{"formula": "Hf9Re3FeSb", "sg": "P63/mmc", "xc": "PBE", "volume [Å³ per atom]": 20}
{"formula": "trigonal Ge2InSbSe5", "sg": "P3m1, No. 156", "xc": "rVV10", "volume [Å³ per atom]": 26}
{"formula": "BaLaInO4", "sg": "I4mm", "xc": "PBEsol", "volume [Å³ per atom]": 16}
{"formula": "triclinic NaNiO2", "sg": "P-1, No. 2", "xc": "PET-OMat-S (machine-learned potential)", "volume [Å³ per atom]": 10, "experiment": "NaNiO2 (C2/m): volume = 9.98 Å³/atom (diffraction)"}
{"formula": "orthorhombic ordered Ga0.75Al0.25P", "sg": "Amm2, No. 38", "case": "(001)-plane biaxial strain: +1.5%", "xc": "PBEsol", "volume [Å³ per atom]": 20}
{"formula": "orthorhombic Mg3S3SeZn", "sg": "Pmm2, No. 25", "case": "(001)-plane biaxial strain: -3%", "xc": "PBEsol", "volume [Å³ per atom]": 22}
{"formula": "orthorhombic Ir2O8RuW", "sg": "Cmmm, No. 65", "case": "(100)-plane biaxial strain: -3%", "xc": "r2SCAN", "volume [Å³ per atom]": 10}
{"formula": "trigonal GeP2Yb", "sg": "P3m1, No. 156", "case": "under 2 GPa", "xc": "PBEsol", "volume [Å³ per atom]": 22}